Ag2Nb4O11 (R3c): theory against experiment

Lattice constant c. In the lab it is 37.045 Å. Calculations give 37.24 Å with r²SCAN.

Band gap. Measurements give 3.1 eV. Calculations give 3.83 eV with HSE06 and 2.72 eV with r²SCAN.

Direct gap. In the lab it is 3.3 eV (smallest direct gap, powder, UV-visible diffuse reflectance). Calculations give 3.85 eV with HSE06 and 2.73 eV with r²SCAN.